Computed values

* rock-salt calcium oxide (space group Fm3̄m, no. 225), biaxial ε∥ = -2%, (111) plane: PBEsol+D3(BJ) theoretical smallest direct gap 3.880 eV [lab value: unstrained CaO (NaCl type, Fm-3m): smallest direct gap = 6.88 eV (single crystal, 2 K, direct gap at X point)]
* Lu2OSeF2 (space group R-3m), +1% biaxial strain in the (11-20) plane: HSE06 theoretical smallest direct gap 3.688 eV
* SrB₂Te₄ (space group Cccm, no. 66): revPBE0 theoretical smallest direct gap 1.858 eV
* ordered AlP₀.₆As₀.₄ (space group Imm2, no. 44): TPSSh theoretical smallest direct gap 2.076 eV
* weberite-type La₃TaO₇ (space group Cmcm, no. 63): evGW0@r²SCAN theoretical smallest direct gap 5.728 eV [lab value: band gap = 4.6 eV (orthorhombic weberite)]
* ordered Mg₀.₈Zn₀.₂S₀.₆Se₀.₄ (space group R3m, no. 160): r²SCAN+SOC theoretical smallest direct gap 2.691 eV
* thallium tin mercury telluride Tl₂SnHg₂Te₄ (space group C2/m, no. 12): HISS+SOC theoretical smallest direct gap 1.095 eV, hole mass (harmonic mean over directions) 0.331 m_e
* ordered In₀.₇₅Ga₀.₂₅Se₀.₇₅S₀.₂₅ (space group Cm, no. 8), under an applied pressure of 6 GPa: r²SCAN0 theoretical smallest direct gap 2.275 eV
* Ba2ZnO3 (space group Immm): r²SCAN0 theoretical smallest direct gap 3.069 eV
* MgZnO2 (space group R3m), +3.6% biaxial strain in the (10-10) plane: PBEsol+D3 theoretical smallest direct gap 1.391 eV [lab value: MgZnO2 (alloy, P63mc): band gap = 4.5 eV (film)]
* InGaPoSe₂ (space group Cc, no. 9): HSE06 theoretical smallest direct gap 1.854 eV
* Al5P2Sb3 (space group R3m), on the lattice of Ga5P2Sb3: PBE0-1/3 theoretical smallest direct gap 2.230 eV
* HfSi₂O₆ (space group Cm, no. 8), at the lattice parameters of HfTi₂O₆: LDA theoretical smallest direct gap 2.221 eV
* strontium bismuth oxide Sr₃Bi₂O₈ (space group R3̄m, no. 166): PBEsol theoretical smallest direct gap 1.182 eV
* LiLuPdSn (space group F-43m), on the lattice of LiLuNiSn: LDA theoretical smallest direct gap 1.232 eV
* MgO (space group Fm-3m), +0.8% uniaxial strain along [110]: mTASK theoretical smallest direct gap 7.511 eV [lab value: unstrained MgO (Fm-3m): band gap = 7.6 eV]